First-principles data

Q: What does DFT (PBEsol) give for high-temperature hexagonal BaAl2O4 (biaxially strained by -1.2% in the (0001) plane)?
A: The me* is 0.43 m_e.

Task: estimate the DFT (PBEsol) result for FeGe2 in P4/mmm (alternating spin-up and spin-down (110) planes).
Answer: theoretical band-gap energy 0.00 eV
When FeGe2 (I4/mcm) is measured, the band gap is 0 eV (metallic, no gap).

Q: What does DFT-LDA give for Sr3ZnBi2O9 in P-3m1?
A: The electronic density of states near the Fermi level (within about 0.4 eV) is 0.399 states/eV per atom.

Q: What does mTASK give for CsAgCdSe2 in I-4m2?
A: The median energy of optical transitions is 7.154 eV.

Task: estimate the HSE06+D3(BJ) result for C10H24P2O4 in C2/m.
Answer: me* 1.83 m_e

Q: What does DFT (PBEsol) give for Co10CuPd in P-6m2 (remark: doubtful)?
A: The spin polarisation of the electronic states near the Fermi level is -58.86 %.

Task: estimate the TASK result for Sb4N6Se in Pnnm.
Answer: me* 0.42 m_e

Task: estimate the DFT (PBEsol) result for hcp Ni (biaxially strained by -2% in the (10-10) plane).
Answer: electronic density of states near the Fermi level (within about 0.2 eV) 2.000 states/eV per atom, average electron speed at the Fermi level 1.922 10⁵ m/s, spin polarisation of the electronic states near the Fermi level -83.09 %, largest atomic spin magnetic moment 0.594 μB, strain energy 10.70 meV per atom and average in-plane stress (σxx + σyy)/2 (tensile > 0) -8.058 GPa
Experimentally, unstrained Ni (Fm-3m) has an ordered moment of 0.62 μB (for Ni, neutron scattering).

Task: estimate the DFT (r2SCAN) result for Ca4AgSnN2 in Amm2 (uniaxial strain ∥ [001]: +1.2%).
Answer: electronic density of states near the Fermi level (within about 0.2 eV) 0.251 states/eV per atom, strain energy 0.617 meV per atom and uniaxial stress (+ tensile, − compressive) 0.768 GPa

Task: estimate the DFT (r2SCAN) result for Hf5Au in C2/m.
Answer: cell volume per atom 21.2 Å3/atom

Task: estimate the DFT (PBEsol) result for SrHfSe3 in Amm2 (lattice fixed to that of BaHfSe3).
Answer: median energy of optical transitions 2.869 eV

Q: What does Stillinger-Weber (force field) give for Hg2Zn5S5Se2 in R3m?
A: The C44 is 25.90 GPa, the isotropic Poisson ratio (VRH) is 0.339, the polycrystalline longitudinal sound velocity is 4.618 km/s, the transverse acoustic velocity vT in polycrystalline form is 2.278 km/s and the Debye temperature ΘD from the average sound velocity is 271.1 K.

Q: What does DFT (r2SCAN) give for MnFeCo4Ga2 in P4/mmm?
A: The electronic density of states near the Fermi level (within about 0.2 eV) is 0.628 states/eV per atom, the spin polarisation of the electronic states near the Fermi level is -22.24 %, the largest atomic spin magnetic moment is 3.181 μB and the orbital moment m_orb of the most strongly magnetic element is 0.015 μB.

Task: estimate the r²SCAN-L result for Pb3CdSe4 in P4/mmm (biaxially strained by -1% in the (100) plane) (remark: doubtful: the gap is so narrow that the bands may be crossed or inverted).
Answer: theoretical smallest valence-to-conduction band gap at the same k-point 0.562 eV

Task: estimate the DFT (PBEsol) result for Sr2MnWO6 in P21/c (remark: not the ground state).
Answer: cell volume per atom 12.6 Å3/atom
As measured, it has a volume of 12.92 Å³/atom (diffraction).

Q: What does hybrid DFT (HSE06) give for Ru2FeAl in Fm-3m (spins parallel)?
A: The net magnetization is 0.81 μB per atom.

Q: What does HSEsol give for KNaSrCaI6 in R3?
A: The theoretical band-gap energy is 4.91 eV.

Q: What does DFT (r2SCAN) give for Hf4Pt3Ag in Pm?
A: The density is 15.41 g/cm3, the average nearest-neighbor distance is 2.759 angstrom, the cell parameter a is 5.469 angstrom, the cell length b is 4.323 angstrom, the cell parameter along the c axis is 6.764 angstrom and the interaxial angle β in the conventional cell is 108.5 °.

Q: What does vdW-DF-cx give for BaMgZn2 in R3m?
A: The electronic density of states near the Fermi level (within about 0.2 eV) is 0.717 states/eV per atom and the average electron speed at the Fermi level is 3.976 10⁵ m/s.

Task: estimate the MS2 result for PtPd2NiGe4 in Pm.
Answer: electronic density of states near the Fermi level (within about 0.2 eV) 0.292 states/eV per atom

Task: estimate the DFT (r2SCAN) result for BaIr2Cd5 in Immm (lattice fixed to that of BaIr2In5).
Answer: electronic density of states near the Fermi level (within about 0.2 eV) 0.410 states/eV per atom

Q: What does DFT (PBEsol) give for Mg3Zn3P4 in P-43m?
A: The cell volume per atom is 19.1 Å3/atom.

Q: What does DFT (r2SCAN) give for Np2S5 in P42/nmc?
A: The electronic density of states near the Fermi level (within about 0.4 eV) is 0.726 states/eV per atom and the spin polarisation of the electronic states near the Fermi level is 84.45 %.

Q: What does DFT (r2SCAN) give for YF3 in Pmmn?
A: The cell volume per atom is 11.6 Å3/atom.
Measurements on YF3 (Pnma) find a volume of 11.96 Å³/atom (diffraction).